Q: What does DD-RSH-CAM give for Br2F3Tl5 (C2/m)?
A: The computed width of the largest electronic gap close to EF is 3.585 eV and the computed occupied-unoccupied gap is 3.585 eV.

Q: What does HSE06 give for triclinic BiO4Ta?
A: The computed width of the largest electronic gap close to EF is 4.253 eV and the computed occupied-unoccupied gap is 4.253 eV.
Measurements on BiO4Ta (P-1) find a band gap of 3.06 eV (powder, UV-vis diffuse reflectance).